Simulation summary

cubic CdSeO4 (F-43m), under an applied pressure of 1.5 GPa / r2SCAN+rVV10 / average electron effective mass 0.38 m_0
monoclinic Cd2Bi2O7 (C2/m) / PET-MAD-S 1.6 (machine-learned potential) (remark: without LO-TO splitting) / maximum zone-center phonon frequency (no LO-TO splitting) 720 cm^-1
triclinic AgBiTa4O12 (P-1), in the AgBiV4O12 lattice / PBE / average distance from each atom to its closest neighbor 1.892 Å / Ta-site bond length averaged over the 5 nearest neighbours 1.949 Å
triclinic K2Li8TaNbO10 (P1), (010) in-plane biaxial strain of +1.6% / r2SCAN / harmonic average of the effective mass of holes over crystal directions 2.391 m_0
monoclinic InGa5P3As3 (Pm), +1% uniaxial deformation along [001] / PBE0@PBE / calculated band gap 2.10 eV
monoclinic CsLaAl2As2 (Pm) / PBE+D4 / calculated Eg^dir 0.298 eV
orthorhombic CdSnSbBi (Pmm2) / rev-vdW-DF2 / ΔHf 0.05 eV atom⁻¹
monoclinic Pt8GeSi7 (Cm), (010) in-plane biaxial strain of +0.5% / PBEsol / DOS near EF (about ±0.4 eV) 0.254 states/eV per atom / E_strained − E_unstrained 0.592 meV per atom / mean in-plane stress σ∥ (positive = tensile) 1.149 GPa
hexagonal LaNiZn (P-62m) / SevenNet-0 (machine-learned potential) / ΔHf -0.39 eV atom⁻¹
orthorhombic ZrTe2 (Cmce) / PBE / DOS near EF (about ±0.4 eV) 0.363 states/eV per atom
4H-CdTe / PET-MAD-S 1.6 (machine-learned potential) (remark: without LO-TO splitting) / maximum zone-center phonon frequency (no LO-TO splitting) 157 cm^-1; vs experiment: CdTe (F-43m): highest zone-centre phonon = 141 cm⁻¹ (Raman scattering)
ZnO, sheet, on the lattice of NiO / LDA / average distance from each atom to its closest neighbor 1.898 Å / Zn-site bond length averaged over the 4 nearest neighbours 1.898 Å
Zr4CrN5 (I4/m) / r2SCAN / DOS near EF (about ±0.2 eV) 0.324 states/eV per atom / spin polarization around the Fermi energy 17.55 % / largest single-site spin moment (m_max) 3.051 μB
hexagonal close-packed Ti / PBE / DOS near EF (about ±0.2 eV) 1.092 states/eV per atom / total energy with respect to the body-centered cubic phase -111.2 meV per atom
orthorhombic Ni2GeSi (Pmc2_1), -3% uniaxial deformation along [100] / PBEsol / longest Ge bond length in the first coordination shell 2.411 Å / mean transverse normal strain 1.308 %
trigonal Cd2ZnSeTe2 (P3m1) / PET-OMAD-S (machine-learned potential) / bulk modulus K 46 GPa